DFT results

PtSb in Fm-3m / PET-MAD-S 1.6 (machine-learned potential) / energy relative to the P63/mmc phase: 195.2 meV/atom
MnPtNi6 in P4/mmm, No. 123 / PW91 / calculated Eg: 0.00 eV
CuAsPCl in P3m1, No. 156 / MACE-MPA-0+D3(BJ) (machine-learned potential) (remark: without LO-TO splitting) / maximum zone-center phonon frequency (no LO-TO splitting): 248 cm-1
Mg2CuCd in Fm-3m, No. 225, with the lattice vectors of Mg2AuCd / PBEsol / incompressibility: 51 GPa
Ga3PNSb in P3m1, No. 156 / PBEsol / V/N: 19.6 Å³ per atom
Lu2Pb2O7 in Fd-3m / PBE / V/N: 13.8 Å³ per atom
cubic hafnium oxide in Fm-3m, No. 225 / revPBE / direction-averaged hole mass mh (harmonic mean): 0.741 m₀
Nb6PtAu in Pm-3, No. 200, ε_biax = -1.6% in the (001) plane / PBE / near-Fermi-level density of states (DOS, window half-width ≈ 0.2 eV): 1.206 states/eV per atom / energy relative to the unstrained structure: 13.03 meV/atom / mean biaxial stress (tension positive): -7.188 GPa
GeSiN2O in Cm, No. 8, +0.5% [100] uniaxial strain / PET-MAD-S 1.6 (machine-learned potential) / V/N: 12.8 Å³ per atom
CrCoF2Cl2 in Cmmm, No. 65 / PBE / ΔEf: -1.34 eV atom⁻¹
Mn2GaAlSn2 in P4mm, No. 99, in the ferromagnetic phase / PBE / ΔEf: -0.06 eV atom⁻¹
BaCrSb2 in I4/mmm, No. 139 / SCAN (remark: not the ground state) / magnetization M: 0.99 Bohr magnetons per atom
TiPdGe in P-62m, No. 189, ε_biax = -3% in the (0001) plane / SevenNet-0 (machine-learned potential) / V/N: 15.6 Å³ per atom [experimental value: unstrained TiPdGe (P-62m): volume 15.52 Å³/atom (293 K, diffraction)]
hexagonal close-packed osmium, ε_biax = +3% in the (11-20) plane / PBE / V/N: 14.9 Å³ per atom [experimental value: unstrained Os (P63/mmc): volume 13.98 Å³/atom (diffraction)]
Hf4ZrC4O in R3m, No. 160, uniaxial strain ∥ [1-100]: +1.6%, transverse dimensions constant / PBE / near-Fermi-level density of states (DOS, window half-width ≈ 0.2 eV): 0.284 states/eV per atom / energy relative to the unstrained structure: 4.320 meV/atom / uniaxial stress σ (positive in tension): 6.856 GPa
gallium phosphide (GaP) / GW (G₀W₀@PBEsol) / calculated Eg: 2.11 eV [experimental value: band gap 2.24 eV (sphalerite, 298 K)]
strontium titanate (SrTiO3) in Amm2, No. 38 / PBEsol / ΔEf: -3.24 eV atom⁻¹ [experimental value: SrTiO3 (Pm-3m): formation enthalpy -1672.4 kJ/mol (298 K)]
In2GeSnO7 in Cm, No. 8 / MACE-MPA-0 (machine-learned potential) (remark: without LO-TO splitting) / maximum zone-center phonon frequency (no LO-TO splitting): 844 cm-1
lonsdaleite germanium / GFN1-xTB (tight binding) (remark: without LO-TO splitting) / maximum zone-center phonon frequency (no LO-TO splitting): 230 cm-1 [experimental value: highest zone-centre phonon 299 cm⁻¹ (4-layer polytype, powder, Raman)]
BaTl2 in P63/mmc, No. 194 / PBE+D3(BJ) / calculated Eg: 0.00 eV
TiPdSi in F222, No. 22, with the lattice vectors of TiGeSi / PBE / average nearest-neighbour interatomic distance: 2.591 Å / average of the 10 shortest interatomic distances from the Pd site: 2.750 Å
Ga4AlP5 in I-4m2, No. 119 / PBE / a-axis lattice constant: 3.896 Å / lattice parameter c: 27.51 Å / density: 3.665 g cm⁻³ / average nearest-neighbour interatomic distance: 2.383 Å
brookite TiO2 in Pbca / PBE / electron band mass: 1.52 m₀ [experimental value: TiO2 (anatase, I41/amd): electron mass 1 m_e (smallest effective mass, slightly oxygen-deficient)]
ScGeSbTe4 in R3m, No. 160 / optB88-vdW (remark: doubtful) / near-Fermi-level density of states (DOS, window half-width ≈ 0.2 eV): 0.078 states/eV per atom